We ran r2SCAN on Cr3V [Fm-3m] and found that its E_f is 0.04 eV per atom.
When Na2CO2I2 [C2/m] is calculated with PBE, the E_f is -1.28 eV per atom.
We ran r2SCAN on K2ZrWN4 [I-4] and found that its E_f is -0.99 eV per atom.
When SnPtSe4 [C2/m] (nonmagnetic calculation) is calculated with r2SCAN+rVV10, the E_f is -0.45 eV per atom.
When 1T-vanadium diiodide is calculated with r2SCAN, the E_f is -0.87 eV per atom. When it is measured, the formation enthalpy is -263.8 kJ/mol, or -0.9114 eV/atom (298 K).
We ran PBE on nickel hydride (NiH) [F-43m] and found that its E_f is -0.02 eV per atom. Experimentally, NiH (Fm-3m) has a formation enthalpy of -4.4 kJ/mol.
When RbAlS2 [C2/c] is calculated with HSEsol, the E_f is -1.44 eV per atom.
When La2U2O9 [P-3m1] is calculated with r2SCAN, the E_f is -3.51 eV per atom.
We ran rev-vdW-DF2 on ZrNa2S3 [Immm] and found that its E_f is -1.50 eV per atom.
We ran r2SCAN+D4 on Ir2LuTe4I3 [P-1] and found that its E_f is -0.76 eV per atom.
When RuNiNa2O6 [P21/c] is calculated with r2SCAN+U, the E_f is -1.20 eV per atom.
We ran r2SCAN+rVV10 on ZnBaS2 [P3m1] and found that its E_f is -1.44 eV per atom.
We ran r2SCAN+rVV10 on TlAgS [Pnma] and found that its E_f is -0.28 eV per atom. Measurements on TlAgS (Pnma) find a formation enthalpy of -72.91 kJ/mol, or -0.2519 eV/atom (298 K, EMF).
We ran HSE06 on Ta8CdSr3O24 [P-31m] and found that its E_f is -2.97 eV per atom.
We ran r2SCANh on CsAgTeO3 [P1] and found that its E_f is -1.08 eV per atom.
We ran r2SCAN on VWC2 [P63/mmc] and found that its E_f is -0.32 eV per atom.
When MoYN2I2 [P21/m] is calculated with r2SCAN+D4, the E_f is -1.04 eV per atom.
When NiCs3S3 [P63/m] is calculated with r2SCAN, the E_f is -0.95 eV per atom.
We ran r2SCAN on rock-salt strontium sulphide and found that its E_f is -2.46 eV per atom. In the lab, it shows a formation enthalpy of -472.4 kJ/mol (298 K).
When MoMn2FeB [Cmcm] is calculated with r2SCAN, the E_f is -0.20 eV per atom.
When Gd2Ru5Ga9 [I4/mmm] is calculated with r2SCAN, the E_f is -0.55 eV per atom.
When GaCo2NaSe4 [I-42m] is calculated with r2SCAN, the E_f is -0.61 eV per atom.
When MgTb2S4 [C2/m] is calculated with r2SCAN+rVV10, the E_f is -2.19 eV per atom.
When WMn6Ir6 [I4/mmm] is calculated with r2SCAN, the E_f is -0.42 eV per atom.